First-principles data

| crystal | space group | system | method | result | lab value |
|---|---|---|---|---|---|
| Bi2Te3 | - | sheet | GGA-PBE | electron affinity χ 4.51 eV | - |
| Pd | Cmcm | - | GGA-PBE | mean atomic volume 16.2 A^3/atom | Pd (Fm-3m): volume 14.71 Å³/atom (diffraction) |
| PrRu3B2 | P6/mmm | -3% biaxial strain in the (0001) plane | SevenNet-0 (machine-learned potential) | strain energy 26.27 meV/atom; mean in-plane stress σ_∥ (positive = tensile) -10.53 GPa | - |
| Mg3Cd3Zn2S8 | C2/m | at 4.5 GPa | vdW-DF-cx | mean atomic volume 17.4 A^3/atom | - |
| GaB3P4 | P-43m | - | TPSS | m_e* 0.24 m₀ | - |
| YLuSe2F2 | R-3m | +1.6% biaxial strain in the (0001) plane, other dimensions held | GGA-PBE | static k value 19.5 | - |
| LiInSn2O6 | R3 | - | SevenNet-0 (machine-learned potential) | Hill shear modulus 51.22 GPa; E_VRH 133.4 GPa; C11 214.4 GPa; C12 97.36 GPa; C13 66.14 GPa; C33 150.8 GPa | - |
| orthorhombic perovskite BaTiO3 | - | +3% uniaxial strain along [010], other dimensions held | GGA-PBEsol | lowest optical phonon frequency at Γ (imaginary shown as negative) -44.74 cm-1; average high-frequency dielectric constant 5.788; zero-frequency electronic refractive index (directional average) 2.406 | unstrained BaTiO3 (orthorhombic, Amm2): refractive index 2.395 (at 589 nm, least principal value); unstrained BaTiO3 (tetragonal perovskite, P4mm): electronic permittivity 5.3 (single crystal, ellipsometry) |
| Ga5AlP5As | Cm | -0.5% biaxial strain in the (001) plane | DFT-LDA | hole effective mass (harmonic mean over directions) 0.227 m₀; strain energy 0.569 meV/atom; mean in-plane stress σ_∥ (positive = tensile) -0.811 GPa | - |
| HfTiNi2Sn2 | Pmn21 | +1.5% biaxial strain in the (100) plane | PET-MAD-S 1.6 (machine-learned potential) | mean atomic volume 18.3 A^3/atom | - |
| ZrNCl | R-3m | -4.5% biaxial strain in the (0001) plane, other dimensions held | r²SCAN | calculated E_g^dir 2.897 eV | unstrained ZrNCl (R-3m): smallest direct gap 3.4 eV (at an unstated temperature, by optical absorption) |
| SrTiO3 | R3m | - | GGA-PBE | ρ_calc 4.940 g/cm³; mean nearest-neighbour distance 2.059 Å; unit cell dimension a 5.581 Å; cell parameter along the c axis 6.859 Å; average distance from the Sr site to its 12 nearest neighbors 2.795 Å | SrTiO3 (tausonite, cubic perovskite, Pm-3m): density 5.12 g/cm³ |